Simulation summary

HSE run on VGaRu2 [P4/mmm] finished: calculated band gap = 0.00 eV
rVV10 run on tetradymite-type Bi2Te2Se [R-3m] (remark: doubtful: the gap is so narrow that the bands may be crossed or inverted) finished: calculated band gap = 0.07 eV; vs lab value: band gap 0.28 eV (kawazulite, rhombohedral tetradymite-type, 295 K, infrared transmission)
DD-RSH-CAM run on Hf2CN4 [P-3m1] finished: calculated band gap = 3.90 eV
HSE run on Ca2MgO3 [Immm] finished: calculated band gap = 5.84 eV
rVV10 run on Ge2S3 [R-3], -2% uniaxial deformation along [0001] finished: calculated band gap = 0.22 eV
HSE run on TlGa3Te4S4 [P1] finished: calculated band gap = 0.79 eV
GGA-PBEsol run on ZrTa2C3 [Immm] finished: calculated band gap = 0.00 eV
HSE run on CaSb2S3O [Cm] finished: calculated band gap = 2.20 eV
r²SCAN run on ScPtCuZn [I-4m2], in the ScPtPdZn lattice finished: calculated band gap = 0.00 eV
GW (G0W0@HSE06) run on Cu2MnSiSe2Te2 [Fmm2] finished: calculated band gap = 1.39 eV
GGA-PBEsol run on SnSi6C [Cm] finished: calculated band gap = 0.00 eV
PBEsol+SOC run on Ca2PtAuP2 [P-6m2], +4.5% biaxial (001) strain at constant perpendicular cell length finished: calculated band gap = 0.00 eV